Simulation summary

Nb2SeS [#25] (ordered, space group Pmm2, 50% unlike pairs) was studied in GFN1-xTB (tight binding), where its theoretical band gap equals 0.00 eV.
Within DFT-LDA, YbRuIn2 [#63] (remark: doubtful: it includes the strain energy of another functional's geometry) is found to have a ΔEf of -0.31 eV/atom.
Within GGA-PBEsol, LaZn3Al [#107] (uniaxially strained by -0.8% along [110]) is found to have a theoretical band gap of 0.00 eV.
K2Cd2STeSe [Cm] (-0.75% biaxial strain in the (001) plane) was studied in LAK, where its theoretical minimum direct energy gap equals 1.909 eV.
Within vdW-DF2, Sc2CrNi9 [#123] (in the Sc2CrPt9 lattice) is found to have a density of states N(E) averaged over approximately EF ± 0.4 eV of 1.438 states/eV per atom, a spin polarization around the Fermi energy of 34.95 % and a maximum atom-resolved spin moment of 2.746 μ_B.
Within vdW-DF-C09, lanthanum gallate [#74] is found to have a theoretical band gap of 3.41 eV. Experimentally, LaGaO3 (Pnma) has a band gap of 4.4 eV.
Within r²SCAN, Hg2Tl4SeO [#10] (remark: doubtful: it relaxed to a cell whose proportions differ from the given one's by over 8%) is found to have a theoretical band gap of 0.00 eV.
Within PBE0-1/3, K2ScTlCl6 [#146] (ordered, space group R3, 30% unlike pairs) is found to have a theoretical band gap of 6.47 eV.
Within GGA-PBEsol, CeIr2P2 [#139] is found to have a volume per atom of 15.9 Å^3/atom.
Within DFT-LDA, MnPtPdNi5 [P4/mmm] is found to have a density of states N(E) averaged over approximately EF ± 0.2 eV of 1.576 states/eV per atom, a spin polarization around the Fermi energy of -6.24 % and a maximum atom-resolved spin moment of 2.581 μ_B.
BaSrPdAg3Ga4 [I212121] was studied in r²SCAN, where its theoretical band gap equals 0.00 eV.
strontium hexafluoroplumbate [#148] was studied in GGA-PBEsol, where its mass per unit volume equals 4.082 g/cm3, its mean NN distance equals 2.122 Å, its a-axis lattice constant equals 6.090 Å, its unit-cell parameter c equals 15.54 Å and its mean bond length between the Pb site and its 6 nearest neighbours equals 2.083 Å.
Pd2AuCuSn4 [#164] was studied in r²SCAN, where its a-axis lattice constant equals 4.136 Å, its unit-cell parameter c equals 10.97 Å, its mass per unit volume equals 9.693 g/cm3 and its mean NN distance equals 2.701 Å.
Within MS1, MnFe4Co4Ni [#99] (in the MnFe4Pt4Ni lattice) is found to have a density of states N(E) averaged over approximately EF ± 0.2 eV of 0.728 states/eV per atom, a spin polarization around the Fermi energy of -61.37 % and a maximum atom-resolved spin moment of 3.881 μ_B.
Y2AuPd3 [#99] (uniaxially strained by +1% along [100]) was studied in HISS (remark: doubtful), where its density of states N(E) averaged over approximately EF ± 0.2 eV equals 0.300 states/eV per atom.
PdNi2InSb [P3m1] (+2% biaxial strain in the (0001) plane) was studied in PBEsol+DMFT, where its theoretical band gap equals 0.00 eV.